Compound & Symmetry & Case & Method & Remark & Result & observed \\
\hline
Sc3AlN4 & Pm-3m & - & RPBE & - & lowest zone-center optical phonon frequency (negative if imaginary) -115.5 cm⁻¹ & - \\
monoclinic ThCN & #12 & biaxially strained by +1% in the (100) plane & r2SCAN & without LO-TO splitting & maximum zone-center phonon frequency (no LO-TO splitting) 1895 cm⁻¹ & - \\
tetragonal Na$_{5}$NiSO$_{2}$ & #123 & - & PBEsol & - & cell parameter a 4.555 Å; unit-cell parameter c 7.993 Å; ρ$_{calc}$ 2.380 g cm⁻³; mean nearest-neighbour distance 2.187 Å; shortest S–X distance (X in the first shell) 3.016 Å; longest S–neighbour distance in the first coordination sphere 3.221 Å & a = 4.582, c = 8.141 Å (diffraction) \\
tetragonal TiWZn$_{6}$ intermetallic & #123 & - & r2SCAN & - & density of electronic states g(E) within roughly 0.2 eV on either side of the Fermi level 0.328 states/eV per atom & - \\
zirconium nickel tin half-Heusler & - & - & PET-OMat-S+D3(BJ) (machine-learned potential) & - & volume 18.6 Å³/atom & volume 19.04 Å³/atom (diffraction) \\
monoclinic tantalum vanadium oxide Ta$_{3}$VO$_{10}$ & #6 & - & MACE-MPA-0+D3(BJ) (machine-learned potential) & - & volume 13.6 Å³/atom & - \\
hexagonal lanthanum iron silicide La$_{3}$Fe$_{7}$Si$_{2}$ & #194 & - & PBE & - & cell parameter a 5.301 Å; unit-cell parameter c 16.07 Å & - \\
B2 TiZn & - & - & PBE & - & ρ$_{calc}$ 6.066 g cm⁻³; mean nearest-neighbour distance 2.720 Å; cell parameter a 3.141 Å; average of the 8 shortest interatomic distances from the Zn site 2.720 Å & a = 3.146 Å (B2 (CsCl type)) \\
tetragonal Th$_{2}$Cu intermetallic & #140 & - & PBEsol & - & bulk modulus K 82 GPa & - \\
tetragonal KTlTeCl$_{6}$ & #131 & 3 GPa & LDA & - & volume 23.7 Å³/atom & - \\
tetragonal aluminum gallium arsenide Al$_{2}$GaAs$_{3}$ & #119 & biaxially strained by +1% in the (110) plane & SevenNet-l3i5 (machine-learned potential) & without LO-TO splitting & maximum zone-center phonon frequency (no LO-TO splitting) 363 cm⁻¹ & - \\
rhombohedral thallium lutetium telluride TlLuTe$_{2}$ & #166 & at the lattice parameters of TlSbTe$_{2}$ & PBE & - & VRH shear modulus G 18.85 GPa; Young's modulus E in the Hill approximation 46.87 GPa; elastic constant C$_{11}$ 55.39 GPa; elastic constant C$_{12}$ 14.53 GPa; elastic constant C$_{13}$ 21.61 GPa & - \\
indium monoselenide (InSe) & - & free-standing 2D crystal & HSE06 & - & calculated direct band gap 2.644 eV & - \\
trigonal ordered In$_{0.25}$Ga$_{0.75}$N & #156 & - & revPBE+D3(BJ) & - & formation energy from the elements -0.34 eV/atom & - \\
ScCl3 & - & sheet, on the lattice of FeCl3 & LDA & - & m$_{h}$* (harmonic average over directions) 0.594 m0 & - \\
wurtzite cadmium selenide & #186 & - & r2SCAN & - & calculated direct band gap 1.088 eV & band gap 1.7 eV (hexagonal) \\
Ge3SiC2 & P3m1 & at 2 GPa & r²SCAN+rVV10 & - & density of electronic states g(E) within roughly 0.2 eV on either side of the Fermi level 0.272 states/eV per atom & - \\
tetragonal strontium bismuth niobium selenide Sr$_{2}$BiNbSe$_{6}$ & #123 & - & MACE-MPA-0 (machine-learned potential) & - & volume 30.9 Å³/atom & - \\
Li2AuP & Cmcm & - & PBE+D3 & - & formation energy from the elements -0.58 eV/atom & - \\
titanium tribromide (TiBr$_{3}$) & - & free-standing 2D crystal, uniaxially strained by +1.5% along a shortest lattice vector, transverse dimensions unchanged & PBE & - & work function φ 4.85 eV & - \\
LaBiAl2O6 & P4/nbm & - & LDA & - & formation energy from the elements -2.96 eV/atom & - \\
orthorhombic zirconium molybdenum ruthenium silicide Zr$_{2}$MoRu$_{3}$Si$_{3}$ & #38 & +1.5% equibiaxial strain in (001), other strain components zero & r2SCAN & - & mean nearest-neighbour distance 2.546 Å; shortest Si–X distance (X in the first shell) 2.419 Å; longest Si–neighbour distance in the first coordination sphere 2.821 Å & - \\
tetragonal NaAg$_{2}$AsS$_{4}$ & #121 & at the lattice parameters of NaAg$_{2}$SbS$_{4}$ & LDA & - & mean nearest-neighbour distance 2.368 Å; average of the 4 shortest interatomic distances from the As site 2.218 Å & - \\
hexagonal zirconium molybdenum selenide ZrMoSe$_{4}$ & #187 & - & r²SCAN+rVV10 & doubtful & density of electronic states g(E) within roughly 0.2 eV on either side of the Fermi level 0.144 states/eV per atom & - \\